## monoclinic ZrTa5C6 in P2/m, -2% (001) biaxial strain
DFT-PBEsol results
atomic volume: 10.9 A^3/atom

## orthorhombic HfSnO4 in Cmmm, +3% (001) biaxial strain
DFT-PBE results
lowest optical-branch frequency at the BZ center (negative for an imaginary mode): 118.1 cm⁻¹
average ε_∞: 4.590

## MnFeCo2 in P2/m
MEAM (force field) results
bulk elastic modulus: 192 GPa

## Al2TeSe in R3m
DFT-HSE06 results
computed smallest valence-to-conduction band gap at the same k-point: 2.060 eV

## monoclinic MgZn5Se6 in Cm
MACE-MPA-0 (machine-learned potential) results
bulk elastic modulus: 55 GPa

## orthorhombic AsNbO4 in Pna2_1, +2.4% uniaxial deformation along [001], cell otherwise fixed
DFT-PBEsol results
orientationally averaged effective hole mass (harmonic average): 4.055 m₀
total energy per atom referenced to zero strain: 3.392 meV atom⁻¹
axial stress under uniaxial loading (tensile positive): 3.571 GPa

## trigonal HfZr2CN2 in P3m1
PET-OMAD-S (machine-learned potential) results
c44: 176.7 GPa

## cubic BaSnO3 in Pm-3m, -1% uniaxial strain along [111]
DFT-PBEsol results
unit-cell parameter a: 4.121 Å
crystal density: 7.215 g/cc
mean nearest-neighbour distance: 2.229 Å
minimum distance from Ba to its nearest neighbors: 2.902 Å
maximum first-shell bond length around barium: 2.926 Å
⟨ε_⊥⟩: 0.244 %
experiment: unstrained BaSnO3 (Pm-3m): density = 7.24 g/cm³; unstrained BaSnO3 (cubic, Pm-3m): a = 4.116 Å

## hexagonal Al2InGaO6 in P-6m2, at p = 6 GPa
DFT-PBEsol results
computed bandgap energy: 2.14 eV

## monoclinic CdZn3Te4 in Pm
DFT-PBEsol results
ΔH_f: -0.38 eV per atom

## TlAlAs2 in P4/mmm, at 1.5 GPa
DFT-PBE results
remark: doubtful
N(E) within ~0.2 eV of E_F: 0.375 states/eV per atom

## TaP in P-6m2
PW91+SOC results
N(E) within ~0.2 eV of E_F: 0.140 states/eV per atom

## L10 FePt in P4/mmm, -0.5% biaxial strain in the (001) plane
DFT (LDA) results
magnetic moment per atom: 1.50 μ_B/atom
experiment: unstrained FePt (P4/mmm): net moment = 1.7 μB/atom

## monoclinic CeCu3GaAl in P2/m
DFT-PBEsol results
remark: doubtful
N(E) within ~0.2 eV of E_F: 0.901 states/eV per atom

## hexagonal KLiO2 in P6_3/mmc
MACE-MPA-0+D3(BJ) (machine-learned potential) results
atomic volume: 13.2 A^3/atom

## hexagonal nickel monoboride in P6_3/mmc
LAK results
computed bandgap energy: 0.00 eV
experiment: NiB (Cmcm): band gap = 0 eV (metallic, no gap)

## cubic As2Sn2O7 in Fd-3m
DFT-PBEsol results
ΔH_f: -1.17 eV per atom

## TlFeO3 in R-3c, spins alternating (0001) planes
LAK results
max. atomic spin moment m_s: 4.083 μ_B

## InBiS2 in P-6m2
r2SCAN+SOC results
N(E) within ~0.2 eV of E_F: 0.192 states/eV per atom
average electron speed at the Fermi level: 3.999 10⁵ m/s

## WMoTe4, atomically thin sheet
DFT-r2SCAN results
EA: 3.84 eV

## SnCdSTe in R3m
rev-vdW-DF2 results
atomic volume: 26.2 A^3/atom

## hexagonal nickel(II) telluride in P6_3/mmc, in the unit cell of CrTe
DFT-HSE06 results
computed bandgap energy: 0.00 eV

## Sn2FeNbO6 in P4/mmm, at 6 GPa
DFT-PBEsol results
remark: doubtful
max. atomic spin moment m_s: 2.177 μ_B

## trigonal CdZnS2 in P3m1, +2% (0001) biaxial strain
GW (G0W0@PBEsol) results
computed bandgap energy: 2.37 eV

## ferruccite (NaBF4) in Cmcm, +2% biaxial strain in the (001) plane, other dimensions held
DFT (LDA) results
computed smallest valence-to-conduction band gap at the same k-point: 8.427 eV

## tetragonal BaAl2HfO6 in P4/mmm, at p = 1.5 GPa
DFT-PBEsol results
computed bandgap energy: 2.05 eV

## Al4Se3Te3 in P2/m, -1.5% biaxial strain in the (001) plane
PBE+D3(BJ) results
maximum first-shell bond length around tellurium: 2.851 Å
out-of-plane strain ε_⊥ for the (001) orientation: 1.723 %

## NaIO2H2 in Cmcm
HSE06@PBE results
computed bandgap energy: 3.48 eV

## tetragonal MgCd4S4Se in I-4m2
PET-OMAD-S (machine-learned potential) results
Voigt–Reuss–Hill shear modulus: 16.02 GPa
aggregate Young's modulus Y (VRH): 43.96 GPa
c11: 84.46 GPa
c12: 37.54 GPa
c13: 51.14 GPa
c33: 66.46 GPa

## orthorhombic FeSbAs in Pmn2_1
DFT-PBE results
unit-cell parameter a: 3.046 Å
lattice constant b: 5.561 Å
lattice constant c: 6.266 Å
crystal density: 7.899 g/cc
mean nearest-neighbour distance: 2.437 Å
minimum distance from Fe to its nearest neighbors: 2.381 Å

## orthorhombic In2Ga2AlN5 in C222_1, +1% uniaxial deformation along [010], cell otherwise fixed
DFT-PBE results
average electron effective mass: 0.10 m₀

## tetragonal Hf3TiO8 in I-42m
r2SCAN+SOC results
average electron effective mass: 3.02 m₀